DFT results

- ZnSiBi2 (space group I-42d): Boltzmann equation in r2SCAN+rVV10 (remark: without scattering by electrons; metallic, and in good metals electrons carry most of the heat; the lattice part leaves out scattering by electrons, so may be too high) ratio of the best direction's lattice thermal conductivity to the worst's at 300 K by the Boltzmann equation in r2SCAN 1.07, lattice thermal conductivity in its worst direction at 300 K by the Boltzmann equation in r2SCAN 8.23 W/(m K), mean lattice thermal conductivity at 300 K by the Boltzmann equation in r2SCAN 8.62 W/(m K)
- V4Ru5Zn intermetallic (space group R-3m, No. 166): r2SCAN density 9.68 g/cm³, energy above competing phases 5 meV/atom, cohesive energy 5.52 eV/atom, states at Fermi level 0.75 per eV per atom
- Sc3GaO6 (space group R-3): G0W0 from r2SCAN (with r2SCAN's spin-orbit coupling added) calculated least direct gap by G0W0 with spin-orbit coupling 7.18 eV, calculated excess of the least direct gap over the band gap by G0W0 with spin-orbit coupling 0.08 eV
- Ba2TaS4 (space group I4/mmm): r2SCAN+rVV10 largest atomic moment 0.26 μB, magnetisation 0.00 T, size of the spin polarisation at Fermi level 0.00 %, lead of parallel spins over the best other order -23 meV per magnetic atom
- magnesium cadmium selenide (MgCdSe2) (space group P-4m2, No. 115), temperature: 300: Boltzmann equation in the hybrid HSE06 mean lattice thermal conductivity at 300 K by the Boltzmann equation in HSE06 8.22 W/(m K), lattice thermal conductivity in its worst direction at 300 K by the Boltzmann equation in HSE06 7.23 W/(m K), ratio of the best direction's lattice thermal conductivity to the worst's at 300 K by the Boltzmann equation in HSE06 1.21, mean width of the phonons, as a share of their frequency, at 300 K by the Boltzmann equation in HSE06 1.04 %, share of the lattice thermal conductivity that is tunnelling between modes at 300 K by the Boltzmann equation in HSE06 0.64 %
- ZnSc2Se4 spinel: r2SCAN volume 24 Å³ per atom
- beta-ZnMoO4: r2SCAN+rVV10 volume 11 Å³ per atom [experiment: ZnMoO4 (P-1): volume = 14.27 Å³/atom (diffraction)]
- Zr3CBi (space group Cmcm, No. 63): anisotropic Eliashberg theory in r2SCAN superconducting temperature by anisotropic Eliashberg theory in r2SCAN 0.4 K
- CuHg2AlTe4 (space group I-42m): r2SCAN+rVV10 volume 31 Å³ per atom
- CaSi2O5 (space group Pbam, No. 55): HSE06 calculated band gap 7.3 eV
- calcium nitride (Ca2N) (space group R-3m, No. 166): rev-vdW-DF2 net moment 0.0 μB per atom
- Sr3TaAs3O (space group Pnma, No. 62): r2SCAN+rVV10 volume 28 Å³ per atom [experiment: volume = 27.70 Å³/atom (293 K, diffraction)]